[HSE] Ti3GeC2 [P63/mmc] (remark: without LO-TO splitting): highest phonon wavenumber at q = 0 (without LO–TO splitting) = 700 1/cm; vs experimental value: highest zone-centre phonon 664 cm⁻¹ (highest Raman-active mode, A1g, Raman spectroscopy)
[BEEF-vdW] Zr5Sn3 [P63/mcm]: a-axis lattice constant = 8.552 Å, length of lattice vector c = 5.807 Å; vs experimental value: a = 8.461 Å (Mn5Si3 type)
[GGA-PBE] hexagonal lanthanum oxysulfide: theoretical band gap = 3.05 eV
[BLYP] zinc-blende indium phosphide: atomic volume = 28.0 Å³/atom; vs experimental value: volume 25.27 Å³/atom (diffraction)
[LC-ωPBE] Pb2(VO)3(SeO3)5 [Pnma], using the r2SCAN+U-optimized structure: theoretical band gap = 9.59 eV; vs experimental value: Pb2(VO)3(SeO3)5 (orthorhombic): band gap 3.14 eV
[r2SCANh] potassium hydroxide [P21/c]: theoretical band gap = 5.44 eV
[rVV10] K4Si23 clathrate: a-axis lattice constant = 10.384 Å; vs experimental value: a = 10.275 Å (clathrate I)
[rev-vdW-DF2] rutile titanium dioxide [P42/mnm]: atomic volume = 10.5 Å³/atom; vs experimental value: volume 10.41 Å³/atom (diffraction)
[HSEsol] A15 Cr3Ga: μ_spin(Cr) = 3.35 μB
[r²SCAN] orthorhombic palladium diselenide: formation energy per atom = -0.33 eV per atom
[r2SCAN+D3] perovskite YTiO3 [Pnma]: net spin moment = 0.20 μB/atom; vs experimental value: saturation moment per atom 0.168 μB (orthorhombic GdFeO3-type perovskite, single crystal, 5 K, SQUID magnetometry)
[vdW-DF3-opt2] AlB2-type HfB2 [P6/mmm]: shear modulus (isotropic average) = 245 GPa, isotropic Young's modulus = 559 GPa, orientation-averaged Poisson's ratio = 0.141, stiffness matrix element C11 = 605 GPa, stiffness matrix element C12 = 70.9 GPa, stiffness matrix element C13 = 134 GPa; vs experimental value: shear modulus 228 GPa, Young's modulus 480 GPa (hexagonal), Poisson's ratio 0.12 (298 K)
[GGA-PBEsol] NaCl-type thulium monotelluride, 4f electrons treated as valence: shear modulus (isotropic average) = 31.9 GPa, isotropic Young's modulus = 77.7 GPa, orientation-averaged Poisson's ratio = 0.218, stiffness matrix element C11 = 126 GPa, stiffness matrix element C12 = 5.6 GPa, stiffness matrix element C13 = 5.6 GPa; vs experimental value: C11 102 GPa, C12 6 GPa
[revTPSS] C14 TiCr2 [P63/mmc]: μ_spin(Ti) = 0.00 μB, μ_spin(Cr) = 0.00 μB
[HSE] antifluorite sodium sulfide [Fm-3m]: theoretical band gap = 3.47 eV
[vdW-DF3-opt2] C15 ZrCo2 [Fd-3m]: a-axis lattice constant = 6.844 Å; vs experimental value: a = 6.9 Å (C15)